First-principles data

According to PBEsol, a (100)-oriented Cs₂FI surface (P4/mbm, No. 127) (4.4 Å film) has an avg. NN distance r_NN of 3.000 Å, a vertical distance between the film's topmost and bottommost nuclei of 2.004 Å and a shortest interatomic distance of 2.807 Å. According to PBE, a (10-10)-oriented Sn₂CuAu surface (P-3m1, No. 164) (11.2 Å film) has an electronic DOS in a window of about ±0.2 eV centered on the Fermi energy of 0.465 states/eV per atom. According to HSE06, MnNa₂K₄Cl₈ (I4/mmm, No. 139) has a computed band gap E_g of 4.8 eV. According to PET-MAD-S 1.6+D3(BJ) (machine-learned potential), ordered MoSe₁.₅Te₀.₅ (Pmc2₁, No. 26) (remark: without LO-TO splitting) has a highest phonon wavenumber at q = 0 (without LO–TO splitting) of 336 cm-1. At the PBE level, ordered Zn₀.₅Cd₀.₅CO₃ (R-3, No. 148) shows a static dielectric constant κ of 10. According to PBEsol, a (010) film of CdPdCa₂ (about 8 Å thick (on the ordered crystal's own axes), with Sr for the outermost Ca) has an electron work function of 2.6 eV. According to PBEsol, a (100)-oriented Ni₂RuSi₆ surface (I4/mmm, No. 139) (7.8 Å film) (remark: doubtful: it includes the strain energy of another functional's geometry) has a γ_surf of 1.5 J m⁻². At the PBE+D3(BJ) level, a sheet of ordered HfTe₁.₅S₁.₅ (Pm, No. 6) (3 layers) shows an electronic DOS in a window of about ±0.2 eV centered on the Fermi energy of 0.186 states/eV per atom. According to PBE+D3(BJ), Al₃In₃S₂Se₄ (Cm, No. 8) has a density ρ of 4.351 g/cc, an avg. NN distance r_NN of 2.492 Å, a cell parameter a of 16.47 Å, a cell parameter along the b axis of 3.810 Å, a c lattice constant of 11.96 Å and a conventional unit cell angle β of 125.0 deg. At the RPBE level, a sheet of α-germanium selenide (2 layers) shows a computed minimum vertical band gap of 1.089 eV. Measurements on GeSe (Pnma) find a smallest direct gap of 1.52 eV (nanostructure, 4 layers, diffuse reflectance). At the PBEsol level, a (110)-oriented SnFeRu₂ surface (Fm-3m, No. 225) (8.7 Å film) shows an electronic DOS in a window of about ±0.2 eV centered on the Fermi energy of 1.039 states/eV per atom, a degree of spin polarisation around E_F of 23.66 % and a largest on-site spin moment of 2.918 μB. At the PET-MAD-S 1.6 (machine-learned potential) level, In₃PAsSb (Cm, No. 8) shows an isotropic shear modulus μ (Hill approximation) of 24.17 GPa, a polycrystalline Young's modulus (Hill) of 63.04 GPa, a ν (Hill average) of 0.304, an empirical Vickers hardness estimate of 3.649 GPa, a longitudinal sound speed in the polycrystalline material of 3.996 km s⁻¹ and an isotropic aggregate V_S of 2.119 km s⁻¹.